Simulation summary

K5Cl4I (P4/mmm) by PET-MAD-S 1.6 (machine-learned potential) → elastic constant C44 5.50 GPa
Ga5Al3P4As4 (R3m) by MACE-MPA-0 (machine-learned potential) → elastic constant C44 34.84 GPa, Poisson's ratio (Hill average) 0.287, Vickers hardness (empirical estimate) 5.973 GPa, longitudinal speed of sound in a polycrystal 5.757 km/s, transverse speed of sound in a polycrystal 3.146 km/s, elastic Debye temperature 371.9 K
HfCaB₄C₄ (P4/m, no. 83) by MACE-MPA-0 (machine-learned potential) → elastic constant C44 49.02 GPa
L12 InPt₃ (Pm-3m, no. 221) by PBEsol → elastic constant C44 97.28 GPa, Poisson's ratio (Hill average) 0.350, longitudinal speed of sound in a polycrystal 4.255 km/s, transverse speed of sound in a polycrystal 2.045 km/s, elastic Debye temperature 272.1 K [measured: Debye temperature = 272 K (Cu3Au type, calorimetric, extrapolated to 0 K)]
GaBNP (P3m1, no. 156), on the lattice of InBNP by PBEsol → elastic constant C44 73.25 GPa, Poisson's ratio (Hill average) 0.055, longitudinal speed of sound in a polycrystal 7.180 km/s, transverse speed of sound in a polycrystal 4.926 km/s, elastic Debye temperature 667.3 K
body-centered cubic K by PW91 → elastic constant C44 2.73 GPa, Poisson's ratio (Hill average) 0.345 [measured: C44 = 1.88 GPa (single crystal), Poisson's ratio = 0.35 (bcc)]
Mg₃Pb₂As₂O₂ (I4/mmm, no. 139) by MACE-MPA-0 (machine-learned potential) → elastic constant C44 29.90 GPa
CuPtZr₂ (P4/mmm, no. 123) by EAM (force field) → elastic constant C44 68.56 GPa, Poisson's ratio (Hill average) 0.368, longitudinal speed of sound in a polycrystal 4.231 km/s, transverse speed of sound in a polycrystal 1.934 km/s, elastic Debye temperature 247.6 K
ordered SnS₀.₅Se₀.₅ (R-3m, no. 166), on the lattice of Pb2SSe by LDA → elastic constant C44 45.35 GPa, Poisson's ratio (Hill average) 0.227, longitudinal speed of sound in a polycrystal 4.049 km/s, transverse speed of sound in a polycrystal 2.405 km/s, elastic Debye temperature 268.5 K
Al₄PbCaSe₈ (P422, no. 89) by PET-MAD-S 1.6 (machine-learned potential) → elastic constant C44 21.68 GPa, Poisson's ratio (Hill average) 0.268, longitudinal speed of sound in a polycrystal 3.778 km/s, transverse speed of sound in a polycrystal 2.128 km/s, elastic Debye temperature 238.2 K
R8 Ge (R-3) by PET-OMAD-S (machine-learned potential) → elastic constant C44 41.13 GPa, Poisson's ratio (Hill average) 0.240, Vickers hardness (empirical estimate) 5.553 GPa, longitudinal speed of sound in a polycrystal 4.262 km/s, transverse speed of sound in a polycrystal 2.493 km/s, elastic Debye temperature 301.3 K [measured: Ge (Fd-3m): microindentation hardness = 7.644 GPa, longitudinal speed of sound = 5.18 km/s (293 K), transverse speed of sound = 3.1 km/s (293 K); Ge (diamond cubic, Fd-3m): Poisson's ratio = 0.278 (125 to 375 K); Ge (diamond, Fd-3m): Debye temperature = 370 K]
TaCrAl10 (P312) by PET-OMat-S (machine-learned potential) → elastic constant C44 85.87 GPa